crystal, space group, case, method, remark, result, experiment
Ni3Ga2Sb2, C2/m, -, MACE-MPA-0 (machine-learned potential), without LO-TO splitting, highest zone-center phonon frequency 214 cm⁻¹, -
La3Pt3InGa2, Amm2, -, rev-vdW-DF2, doubtful: it includes the strain energy of another functional's geometry, formation energy -0.98 eV per atom, -
TiCu, -, "slab cut parallel to the (11-20) plane, approximately 8 Å thick, with Al on the outermost Ti sites", GGA-PBE, -, density of states within about 0.2 eV of the Fermi level 0.940 states/eV per atom, -
NiPd, -, "slab cut parallel to the (110) plane, slab thickness ca. 8 Å, Miller indices {100} in the underlying cubic lattice, Cu substitution at the outermost Ni positions", r²SCAN, -, net magnetic moment 0.36 μB per atom, -
Pt2CuAl6, P-3m1, "neutral Cu monovacancy, 36-atom simulation cell", r²SCAN, -, mean outward shift of the defect site's first shell of neighbours -0.007 Å; largest shift of a host atom 0.032 Å, -
boron nitride, P-6m2, -, vdW-DF-cx, -, formation energy -1.35 eV per atom, BN (phase not stated): formation enthalpy -254.4 kJ/mol (298 K)
ordered Mg0.5Zn0.5Se, R3m, "(11-20) facet, 4.1 Å thick", RPBE, -, ionization potential 6.00 eV, -
BiScSTe2, R3m, -, PBE+D3(BJ), -, lattice constant a 4.044 Å; lattice constant c 29.08 Å; density 6.545 g/cm³; mean distance to the nearest neighbour 2.845 Å; mean spacing of the layers 9.695 Å, -
CdI2-type tin(IV) selenide, -, "two-dimensional crystal, 5-layer", r²SCAN, -, ionization potential 6.13 eV, -
ScInSi2O7, C2, -, r²SCAN, -, lattice constant a 6.592 Å; lattice constant b 8.572 Å; lattice constant c 4.698 Å, -
CuPt-ordered InAlP2, R3m, "(11-20) surface, 10.0 Å film", GGA-PBE, -, calculated band gap 1.09 eV, "Al0.5In0.5P (alloy, F-43m): smallest direct gap 2.69 eV (film, 5 K)"
Al3InPAs3, Pm, "neutral Al-on-In antisite, 32-atom cell, from the pure elements", r²SCAN, doubtful: it includes the strain energy of another functional's geometry, formation energy -0.69 eV, -